PBE0@PBE run on HfGeSi4N8 (R3m), -3% biaxial strain in the (10-10) plane, other dimensions held finished: calculated energy band gap = 3.49 eV
LDA run on BP (P6̄m2, no. 187) finished: arithmetic mean of the Voigt and Reuss shear moduli = 47.86 GPa, E_Hill = 118.0 GPa, total energy with respect to the P63/mmc structure = 2.41 meV per atom, isotropic Poisson ratio (VRH) = 0.233; vs measured: BP (F-43m): shear modulus 136 GPa, Young's modulus 324 GPa, Poisson's ratio 0.15 (polycrystal, derived from nanoindentation modulus and X-ray bulk modulus)
vdW-DF2 run on HfZr4CN4 (R3m), +3% biaxial strain in the (0001) plane, other dimensions held finished: calculated energy band gap = 0.00 eV
PBE run on MnFePtNi₅ (Imma, no. 74) finished: average volume per atom = 12.0 A^3/atom
vdW-DF-C09 run on HfSnS₂Se₂, 2D slab finished: density of states within about 0.2 eV of the Fermi energy = 0.171 states/eV per atom
PET-MAD-S 1.6 (machine-learned potential) run on NaTlIn2C2 (P-6m2) finished: formation energy = 0.76 eV/atom
WC run on TiMoSeTe₃, 2D slab, on the lattice of WMoSeTe3 finished: density of states within about 0.2 eV of the Fermi energy = 0.719 states/eV per atom
PBEsol run on Ta₂NbPSe₁₀ (Pmm2, no. 25) finished: density of states within about 0.4 eV of the Fermi energy = 0.485 states/eV per atom